Computed values

compound, symmetry, system, expt., theory, remark, result
NiZnGa intermetallic, P42/mmc, -, -, DFT-PBEsol, -, N(E) within ~0.2 eV of EF 0.387 states/eV per atom; Hill-averaged shear modulus GH 56.87 GPa; aggregate Young's modulus Y (VRH) 147.4 GPa; single-crystal elastic constant C11 224.3 GPa; single-crystal elastic constant C12 29.04 GPa; single-crystal elastic constant C13 84.25 GPa
MoPt2-type WPt2, -, -, -, OFR2, -, N(E) within ~0.2 eV of EF 0.554 states/eV per atom; average band velocity magnitude at EF 5.639 10⁵ m/s
TiV2 intermetallic, I4/mmm, -, -, WC, -, N(E) within ~0.2 eV of EF 1.518 states/eV per atom; average band velocity magnitude at EF 2.704 10⁵ m/s
Co2Zn2Ge, P-3m1, -, -, DFT (LDA), -, N(E) within ~0.2 eV of EF 0.616 states/eV per atom
hexagonal MnCoGe, P63/mmc, -, "ordered moment = 2.4 μB (hexagonal Ni2In-type, for Mn, NMR)", DFT-r2SCAN, -, N(E) within ~0.2 eV of EF 0.395 states/eV per atom; spin polarization near the Fermi level -1.18 %; maximum atom-resolved spin moment 3.660 μB
RhPt5 intermetallic, Cmmm, -1.5% biaxial strain in the (010) plane, -, DFT (LDA), -, N(E) within ~0.2 eV of EF 1.838 states/eV per atom
WAl3, P4/mmm, -, -, DFT-r2SCAN, doubtful, N(E) within ~0.2 eV of EF 0.428 states/eV per atom; average band velocity magnitude at EF 6.445 10⁵ m/s
MoCo intermetallic, P4/mmm, "+2% biaxial strain in the (001) plane, other dimensions held", -, DFT-HSE06, -, N(E) within ~0.2 eV of EF 0.422 states/eV per atom; average band velocity magnitude at EF 8.207 10⁵ m/s; E_strain 21.20 meV per atom; direction-averaged in-plane stress σip (positive for tension) 13.10 GPa
Ir3Li intermetallic, P4/mmm, -, -, DFT-r2SCAN, doubtful, N(E) within ~0.2 eV of EF 0.651 states/eV per atom
WPtAgAl intermetallic, F-43m, -, -, DFT-HSE06, -, N(E) within ~0.2 eV of EF 0.888 states/eV per atom; average band velocity magnitude at EF 2.603 10⁵ m/s
Ta3W2Ni intermetallic, P4/mmm, -, -, DFT (LDA), -, N(E) within ~0.2 eV of EF 1.080 states/eV per atom
CrB-type TaB, -, -, -, PBEsol+SOC, -, N(E) within ~0.2 eV of EF 0.206 states/eV per atom; average band velocity magnitude at EF 5.995 10⁵ m/s
L10 NiFe, P4/mmm, "+1.5% biaxial strain in the (110) plane, other dimensions held", "unstrained Fe0.5Ni0.5 (alloy, Fm-3m): ordered moment = 2.54 μB (single crystal, for Fe, 300 K, disordered, neutron scattering)", LDA+SOC, -, N(E) within ~0.2 eV of EF 0.735 states/eV per atom; maximum atom-resolved spin moment 2.565 μB; highest atom-resolved orbital moment mL in absolute value 0.060 μB
W2V3, Fmmm, on the lattice of Ta2V3, -, DFT (LDA), -, N(E) within ~0.2 eV of EF 1.105 states/eV per atom
Hf2Ga, I4/mmm, -, -, DFT-HSE06, -, N(E) within ~0.2 eV of EF 0.287 states/eV per atom; average band velocity magnitude at EF 7.557 10⁵ m/s
Au2TeS, Cmc21, -, -, DFT-r2SCAN, doubtful: it relaxed to a cell whose proportions differ from the given one's by over 8%, N(E) within ~0.2 eV of EF 0.117 states/eV per atom
Zr2SSe2Te, Cm, "-1.5% uniaxial strain along [010], other dimensions held", -, DFT (LDA), -, N(E) within ~0.2 eV of EF 0.133 states/eV per atom
BaSr3Zn2 intermetallic, P4mm, +1% uniaxial strain along [001], -, DFT-HSE06, -, N(E) within ~0.2 eV of EF 0.833 states/eV per atom; E_strain 0.301 meV per atom; uniaxial stress (tension positive) 0.278 GPa
TiTa2Ru5Al2, P4/mmm, -, -, DFT-PBEsol, -, N(E) within ~0.2 eV of EF 0.359 states/eV per atom; Hill-averaged shear modulus GH 120.3 GPa; aggregate Young's modulus Y (VRH) 309.1 GPa; single-crystal elastic constant C11 422.8 GPa; single-crystal elastic constant C12 135.7 GPa; single-crystal elastic constant C13 151.1 GPa
W2Ge3, I4/mmm, -, -, r2SCAN+SOC, -, N(E) within ~0.2 eV of EF 0.455 states/eV per atom
cobalt silicide (Co3Si), Pm-3m, -0.75% biaxial strain in the (111) plane, -, MGGAC, -, N(E) within ~0.2 eV of EF 1.275 states/eV per atom; average band velocity magnitude at EF 2.526 10⁵ m/s; spin polarization near the Fermi level -67.87 %; maximum atom-resolved spin moment 1.654 μB
CSi5, Imm2, -, -, DFT-PBEsol, -, N(E) within ~0.2 eV of EF 0.081 states/eV per atom; Hill-averaged shear modulus GH 74.39 GPa; aggregate Young's modulus Y (VRH) 183.9 GPa; Poisson's ratio νH in the Hill approximation 0.236; empirical Vickers hardness estimate 11.23 GPa; aggregate compressional wave velocity VP 9.094 km/s
CaZn2Al2 intermetallic, I4/mmm, -, -, DFT-r2SCAN, -, N(E) within ~0.2 eV of EF 0.331 states/eV per atom; Drude plasma energy ħω_p averaged over directions 6.323 eV; in-plane Drude plasma frequency 6.468 eV; intraband plasma energy for polarisation parallel to the c axis 6.023 eV; orientation-averaged ρλ product 11.97 10⁻¹⁶ Ω m²; ρ0λ within the basal plane 11.68 10⁻¹⁶ Ω m²
Pt, -, -, -, DFT-HSE06, -, N(E) within ~0.2 eV of EF 1.425 states/eV per atom; average band velocity magnitude at EF 5.041 10⁵ m/s